PET-MAD-S 1.6 (machine-learned potential) predicts that monoclinic ordered Sn$_{0.125}$Ge$_{0.125}$Si$_{0.75}$ (Cm) has a cell volume per atom of 22.1 A^3/atom.

PET-OMAD-S (machine-learned potential) gives NiSe (Fm-3m) (+1.5% biaxial strain in the (001) plane) a cell volume per atom of 15.0 A^3/atom. When unstrained NiSe (P63/mmc) is measured, the volume is 15.55 Å³/atom (diffraction).

DFT (PBEsol) predicts that TiTa2NbC4 (C2/m) (+1% uniaxial strain along [100]) has a cell volume per atom of 10.8 A^3/atom.

GFN1-xTB (tight binding) predicts that monoclinic ordered W$_{0.5}$Mo$_{0.5}$SSe (Pm) ((001)-plane biaxial strain: -1.5%) has a cell volume per atom of 17.8 A^3/atom.

PET-OMat-S (machine-learned potential) gives orthorhombic ordered LiCl$_{0.5}$Br$_{0.5}$ (Amm2) a cell volume per atom of 20.7 A^3/atom.

SevenNet-0 (machine-learned potential) predicts that monoclinic Cd8 Ir3 Ni3 (C2/m) ((010)-plane biaxial strain: +1.6%) has a cell volume per atom of 17.9 A^3/atom.

Tersoff (force field) predicts that monoclinic silicon(IV) oxide (Cc) (P = 2 GPa) has a cell volume per atom of 15.2 A^3/atom. Measurements on SiO2 (Cc) at ambient pressure find a volume of 14.65 Å³/atom (diffraction).

PBE+D3(BJ) gives trigonal ordered In$_{0.25}$Ga$_{0.75}$S (P3m1) a cell volume per atom of 22.6 A^3/atom.

DFT (PBE) gives Sc5Al2N7 (R-3m) (+0.5% biaxial strain in the (0001) plane) a cell volume per atom of 10.8 A^3/atom.

DFT (PBEsol) gives trigonal ordered Ge$_{0.25}$Si$_{0.75}$O$_2$ (P3) (P = 1.5 GPa) a cell volume per atom of 15.6 A^3/atom.

PET-OMat-S (machine-learned potential) gives hexagonal ordered Ta$_{0.5}$Nb$_{0.5}$P (P$\bar{6}$m2) a cell volume per atom of 16.1 A^3/atom.

GFN1-xTB (tight binding) gives indium monoarsenide (under uniaxial strain of +0.75% in the [111] direction) a cell volume per atom of 28.2 A^3/atom. Experiment gives unstrained InAs (F-43m) a volume of 27.79 Å³/atom (diffraction).

LAK gives hexagonal zirconium(III) nitride (P6$_3$/mmc) a cell volume per atom of 12.4 A^3/atom. In experiments on ZrN (Fm-3m), the volume is 11.99 Å³/atom (diffraction).

r2SCAN meta-GGA predicts that orthorhombic ordered TiTaSi$_{1.5}$Ge$_{0.5}$ (Pmm2) has a cell volume per atom of 15.3 A^3/atom.

SevenNet-l3i5 (machine-learned potential) predicts that cubic Au1 Cu1 Pt1 Sn1 (F$\bar{4}$3m) has a cell volume per atom of 17.0 A^3/atom.

DFT-LDA predicts that MoAs (I41md) has a cell volume per atom of 15.7 A^3/atom.